When ordered Ga₀.₂Al₀.₈As (Imm2) is calculated with PET-OMat-S+D3(BJ) (machine-learned potential), the ΔEf is -0.4 eV atom⁻¹. We ran PBE+D4 on Na2LiN3O6 (Imm2) (remark: doubtful: it includes the strain energy of another functional's geometry) and found that its ΔEf is -1.0 eV atom⁻¹. We ran PBEsol on AgInTe2 (R3m) and found that its ΔEf is -0.2 eV atom⁻¹. Experiment gives AgInTe2 (I-42d) a formation enthalpy of -115 kJ/mol, or -0.298 eV per atom (at 298 K, by electromotive force measurements). When PbSnBa₄O₈ (P2/m) is calculated with PBE, the ΔEf is -2.1 eV atom⁻¹. When In8AsPSb6 (Imm2) is calculated with r²SCAN, the ΔEf is -0.2 eV atom⁻¹. We ran PBE on Ni₄CoY (Cmmm) (remark: doubtful: it includes the strain energy of another functional's geometry) and found that its ΔEf is -0.3 eV atom⁻¹. When ordered Cd₂P₃I₀.₅Cl₀.₅ (C2) is calculated with PET-OMAD-S (machine-learned potential), the ΔEf is -0.3 eV atom⁻¹. When an isolated sheet of ordered ZrSnSe₀.₅S₃.₅ is calculated with LDA (remark: doubtful: it includes the strain energy of another functional's geometry), the ΔEf is -1.0 eV atom⁻¹. When CoNiGeSi (Pmn21) is calculated with PBE (remark: doubtful: it includes the strain energy of another functional's geometry), the ΔEf is -0.3 eV atom⁻¹. When Al2B2PN3 (Pm) is calculated with SCAN (remark: doubtful: it includes the strain energy of another functional's geometry), the ΔEf is -0.6 eV atom⁻¹. When a sheet of 2H-MoTe2 (P63/mmc) (1 layer) is calculated with PET-OMat-S (machine-learned potential) (remark: doubtful: it includes the strain energy of another functional's geometry), the ΔEf is -0.3 eV atom⁻¹. We ran PBEsol on ilmenite SnCdO₃ (R3̄) and found that its ΔEf is -1.3 eV atom⁻¹.